Computed values

B1 rubidium chloride; HSE06 (remark: without LO-TO splitting); highest phonon wavenumber at q = 0 (without LO–TO splitting) 106 cm-1; vs experimental value: RbCl (Fm-3m): highest zone-centre phonon = 118 cm⁻¹ (film, far-infrared transmission)
cubic calcium titanate [Pm3̄m]; r²SCAN0; formation energy -3.45 eV/atom; vs experimental value: CaTiO3 (β): formation enthalpy = -1660.6 kJ/mol (298 K)